DFT results

According to PET-OMat-S (machine-learned potential), Hg6SeS2Te3 [P31m] (remark: without LO-TO splitting) has a highest zone-center phonon frequency of 232 cm⁻¹.
At the SevenNet-l3i5 (machine-learned potential) level, Mn2HfTiO6 [R3] (remark: without LO-TO splitting) shows a highest zone-center phonon frequency of 640 cm⁻¹.
When unstrained SiC (3C (zinc blende), F-43m) is measured, the highest zone-centre phonon is 797.5 cm⁻¹ (292 K, FTIR reflectance). At the PBE+D3(BJ) level, 3C-SiC [F-43m] (-1% uniaxial strain along [001]) (remark: without LO-TO splitting) shows a highest zone-center phonon frequency of 800 cm⁻¹.
At the PBE+D3(BJ) level, MoSeTe [P-6m2] (-1% biaxial strain in the (0001) plane) (remark: without LO-TO splitting) shows a highest zone-center phonon frequency of 340 cm⁻¹.
As measured, unstrained SnO2 (rutile, P42/mnm) has a highest zone-centre phonon of 782 cm⁻¹ (single crystal, B2g). At the rigid-ion Morse (force field) level, rutile SnO2 (+1.2% shear strain between [100] and [001]) (remark: without LO-TO splitting) shows a highest zone-center phonon frequency of 857 cm⁻¹.
According to PBE, Ti2SrBaO6 [P4/mmm] (remark: without LO-TO splitting) has a highest zone-center phonon frequency of 683 cm⁻¹.
At the SevenNet-l3i5 (machine-learned potential) level, Al3CuPt [P-3m1] (remark: without LO-TO splitting) shows a highest zone-center phonon frequency of 355 cm⁻¹.
According to r²SCAN, monoclinic NaOH (+1% biaxial strain in the (001) plane) (remark: without LO-TO splitting) has a highest zone-center phonon frequency of 3807 cm⁻¹.
At the AM05 level, rock-salt InTe (remark: without LO-TO splitting) shows a highest zone-center phonon frequency of 85 cm⁻¹.
According to PET-OMat-S (machine-learned potential), ZrHf4Ta3Si8 [Pmm2] (remark: without LO-TO splitting) has a highest zone-center phonon frequency of 361 cm⁻¹.
At the PBE level, In4Ag [I4/mmm] (remark: without LO-TO splitting) shows a highest zone-center phonon frequency of 101 cm⁻¹.
In experiments on unstrained TiPbO3 (tetragonal, P4mm), the highest zone-centre phonon is 794 cm⁻¹ (single crystal, A1(LO3) mode, Raman). At the PBEsol level, macedonite (TiPbO3) (+2% biaxial strain in the (001) plane, other dimensions held) (remark: without LO-TO splitting) shows a highest zone-center phonon frequency of 663 cm⁻¹.
At the PBE level, AlGa2YN4 [Pm] (remark: without LO-TO splitting) shows a highest zone-center phonon frequency of 752 cm⁻¹.
According to r²SCAN+rVV10, GeBi4Te7 [P-3m1] (remark: without LO-TO splitting) has a highest zone-center phonon frequency of 152 cm⁻¹.
According to MACE-MPA-0 (machine-learned potential), Zr4Al2CO [P-3m1] (remark: without LO-TO splitting) has a highest zone-center phonon frequency of 488 cm⁻¹.
At the PW91 level, AuLi2As [Fm-3m] (remark: without LO-TO splitting) shows a highest zone-center phonon frequency of 332 cm⁻¹.
Experiment gives unstrained CoSi (P213) a highest zone-centre phonon of 420 cm⁻¹ (single crystal, infrared reflectivity). At the GFN1-xTB (tight binding) level, B20 CoSi (+1% uniaxial strain along [001]) (remark: without LO-TO splitting) shows a highest zone-center phonon frequency of 410 cm⁻¹.
At the PBEsol level, SnNaSb [P4/nmm] (remark: without LO-TO splitting) shows a highest zone-center phonon frequency of 164 cm⁻¹.
Experiment gives TiSrO3 (Pm-3m) a highest zone-centre phonon of 546 cm⁻¹ (cubic perovskite, earlier experimental reports). At the PBE level, cubic perovskite TiSrO3 (remark: without LO-TO splitting) shows a highest zone-center phonon frequency of 509 cm⁻¹.
According to PET-MAD-S 1.6 (machine-learned potential), WHfN [Cm] (remark: without LO-TO splitting) has a highest zone-center phonon frequency of 650 cm⁻¹.
According to LDA, 1T-TiSe2 [P-3m1] (+0.75% biaxial strain in the (0001) plane) (remark: without LO-TO splitting) has a highest zone-center phonon frequency of 310 cm⁻¹.
According to PET-OMat-S (machine-learned potential), WNb2HfN2 [P4mm] (remark: without LO-TO splitting) has a highest zone-center phonon frequency of 649 cm⁻¹.
As measured, InN (F-43m) has a highest zone-centre phonon of 457 cm⁻¹ (film, Raman scattering). At the SevenNet-0 (machine-learned potential) level, rock-salt InN (at 12 GPa) (remark: without LO-TO splitting) shows a highest zone-center phonon frequency of 339 cm⁻¹.
At the vdW-DF-cx level, ZnSiN2 [P3m1] (+1.5% biaxial strain in the (0001) plane, other dimensions held) (remark: without LO-TO splitting) shows a highest zone-center phonon frequency of 971 cm⁻¹.
As measured, unstrained SrC2 (I4/mmm) has a highest zone-centre phonon of 1850 cm⁻¹ (powder). At the PBEsol+D4 level, tetragonal SrC2 [I4/mmm] (+1.5% uniaxial strain along [110]) (remark: without LO-TO splitting) shows a highest zone-center phonon frequency of 1867 cm⁻¹.
At the MACE-MPA-0 (machine-learned potential) level, WAs2 [I4/mmm] (remark: without LO-TO splitting) shows a highest zone-center phonon frequency of 193 cm⁻¹.
At the EAM (force field) level, Pt3Co5Fe2 [P3m1] (remark: without LO-TO splitting) shows a highest zone-center phonon frequency of 305 cm⁻¹.
According to MACE-MPA-0+D3(BJ) (machine-learned potential), CdSn3O4 [P4mm] (remark: without LO-TO splitting) has a highest zone-center phonon frequency of 484 cm⁻¹.
According to r²SCAN, AlInPSb [Pmm2] (remark: without LO-TO splitting) has a highest zone-center phonon frequency of 364 cm⁻¹.
According to PET-OMat-S (machine-learned potential), half-Heusler NiHfSi (remark: without LO-TO splitting) has a highest zone-center phonon frequency of 306 cm⁻¹.
At the PBE level, TaTiC2 [P4/mmm] (remark: without LO-TO splitting) shows a highest zone-center phonon frequency of 622 cm⁻¹.
At the PET-OMAD-S+D3(BJ) (machine-learned potential) level, Al2SeS [P-6m2] (-0.75% biaxial strain in the (0001) plane) (remark: without LO-TO splitting) shows a highest zone-center phonon frequency of 477 cm⁻¹.